Computed values

- rutile MgF2 (P42/mnm): AM05 lattice constant a 4.664 Å, cell length c 3.074 Å; vs expt.: a = 4.623, c = 3.052 Å (tetragonal, 298 K)
- KSi2P3 (C2/c): SCAN theoretical band gap 1.22 eV
- wurtzite-stannite Li<sub>2</sub>CdGeS<sub>4</sub>: HSE06+D3 enthalpy of formation -1.00 eV per atom
- alpha-Cd<sub>3</sub>P<sub>2</sub> (P4<sub>2</sub>/nmc): rev-vdW-DF2 lattice constant a 8.796 Å, cell length c 12.353 Å; vs expt.: a = 8.746, c = 12.28 Å (tetragonal)
- tetragonal PbTiO<sub>3</sub>: r2SCAN theoretical band gap 2.16 eV
- szomolnokite (FeSO4·H2O) (C2/c): PBEsol, Reuss's bound, as under hydrostatic pressure incompressibility 47 GPa; vs expt.: bulk modulus = 45.2 GPa (high-pressure XRD)
- AuCl<sub>3</sub> (P2<sub>1</sub>/c): r²SCAN+D4 lattice constant a 6.527 Å, unit-cell edge length b 11.022 Å, cell length c 6.410 Å, angle between the a and c axes 113.11 deg; vs expt.: a = 6.57, b = 11.04, c = 6.44 Å (X-ray cell quoted from Acta Cryst. 11, on the paper's own axes)
- orthorhombic GeS (Pnma): r²SCAN+rVV10 mean atomic volume 21.1 A^3/atom; vs expt.: volume = 20.54 Å³/atom (diffraction)
- NaCl: PBEsol single-crystal elastic constant C33 54.9 GPa, single-crystal elastic constant C44 12.1 GPa, single-crystal elastic constant C66 12.1 GPa; vs expt.: C44 = 12.8 GPa (cubic, single crystal, 298 K, adiabatic), C66 = 12.8 GPa (single crystal)
- CaF2-type CoSi<sub>2</sub>: r2SCAN cohesive energy E<sub>coh</sub> 5.09 eV per atom; vs expt.: cohesive energy = 341.1 kcal/mol (latent heat of sublimation)
- tetragonal spinel LiZnNbO<sub>4</sub>: HSE06+D3 (remark: of the electrons alone, at long wavelengths) RI 1.98, double refraction 0.0315
- La5Si3 (I4/mcm): r²SCAN+D3 site-resolved spin magnetic moment of La 0.34 μB
- L12 FeNi3 (Pm-3m): revPBE+D3 enthalpy of formation -0.08 eV per atom
- KNb<sub>3</sub>O<sub>8</sub> (Cmcm): vdW-DF2 mean atomic volume 16.0 A^3/atom; vs expt.: volume = 14.91 Å³/atom (diffraction)
- Pt: optB88-vdW mean atomic volume 15.7 A^3/atom; vs expt.: volume = 15.08 Å³/atom (diffraction)
- AgTe (Pnma): r²SCAN+D4 lattice constant a 19.930 Å, unit-cell edge length b 8.943 Å, cell length c 4.690 Å; vs expt.: a = 20.1, b = 8.882, c = 4.614 Å (diffraction, on the paper's own axes)
- monoclinic ZnAs<sub>2</sub>: rVV10 mean atomic volume 24.6 A^3/atom; vs expt.: volume = 23.29 Å³/atom (diffraction)
- NaYTe<sub>4</sub>O<sub>10</sub> (P4<sub>2</sub>/nbc): HSE06, corrected for spin-orbit coupling theoretical band gap 4.49 eV
- cubic NbC: OFR2 mean atomic volume 11.2 A^3/atom; vs expt.: volume = 11.16 Å³/atom (diffraction)
- Pb3Bi2S6 (Cmcm): HSE06, corrected for spin-orbit coupling (remark: it relaxed far from the starting structure) theoretical direct band gap 0.49 eV
- TlBiS<sub>2</sub> (R-3m): RPBE mean atomic volume 29.2 A^3/atom; vs expt.: volume = 26.59 Å³/atom (295 K, diffraction)
- VCo<sub>3</sub> (P6<sub>3</sub>/mmc): revPBE+D3 enthalpy of formation -0.21 eV per atom
- A7 Sb: r²SCANh single-crystal elastic constant C33 31.0 GPa, single-crystal elastic constant C44 31.1 GPa, single-crystal elastic constant C66 36.1 GPa; vs expt.: C33 = 42.7 GPa (single crystal, 293 K, ultrasonic), C44 = 39.5 GPa (295 K, quoted from Pace et al.), C66 = 34.2 GPa (single crystal, 298 K)
- Ba<sub>4</sub>Ru<sub>3</sub>O<sub>10</sub> (Cmce): r²SCANh theoretical band gap 1.29 eV